Calculated properties

Formula & Space group & Theory & Remark & Result & observed \\
\hline
Fdd2 Au2O3(110) on Fd-3m Ge(100) & - & r²SCAN+rVV10 & - & d_min (film–substrate) 1.76 angstrom; interface dipole potential 2.23 eV & - \\
NbN & P-62m & r²SCAN & - & atomic volume 11.5 Å3/atom & NbN (Fm-3m): volume = 10.50 Å³/atom (diffraction) \\
film of cubic RbF(100) on rhombohedral RbPrSe2(10-14), coincidence cell 2 & - & r²SCAN+rVV10 with HSE06 band edges & 4f levels left out & hole barrier from the film into the substrate -4.65 eV; electron barrier from the substrate into the film 0.574 eV & - \\
Cmcm CaSO4(010) on Pca21 ZrO2(100) & - & r²SCAN+rVV10 with HSE06 band edges & - & hole barrier from the film into the substrate -0.517 eV; electron barrier from the substrate into the film 2.20 eV & - \\
film of rhombohedral CdCl2(0001) on trigonal Pr2O3(0001), coincidence cell 2 & - & r²SCAN+rVV10 with HSE06 band edges & 4f levels left out & hole barrier from the film into the substrate -2.18 eV; electron barrier from the substrate into the film -2.52 eV & - \\
film of cubic K2SiF6(111) on trigonal MgCl2(0001) & - & r²SCAN+rVV10 with HSE06 band edges & - & hole barrier from the film into the substrate -0.673 eV; electron barrier from the substrate into the film 2.53 eV & - \\
I-42d ZnGeP2(110) on P21/c Ba2TiO4(10-1) & - & r²SCAN+rVV10 with HSE06 band edges & - & hole barrier from the film into the substrate 3.45 eV; electron barrier from the substrate into the film -0.443 eV & - \\
I4/mmm Gd2BiO2(001) on Fm-3m MgO(100), fit 2 & - & r²SCAN+rVV10 & this method failed a lab check: work of separation & work of separation 0.316 J m⁻² & - \\